Calculated properties

Compound, Space group, System, experiment, Method, Remark, Average volume per atom [A^3/atom]
HfPtSi, F-43m, -, HfPtSi (Pnma): volume 15.91 Å³/atom (diffraction), r²SCAN, -, 18.6
CuZn2WAs4, I-42m, -, -, MACE-MPA-0 (machine-learned potential), -, 22.8
B4N2AsP, Pm, under an applied pressure of 4.5 GPa, -, GFN1-xTB (tight binding), -, 9.0
CaPdCuGa2, I-4m2, -, -, LDA, doubtful: it relaxed to a cell whose proportions differ from the given one's by over 8%, 17.2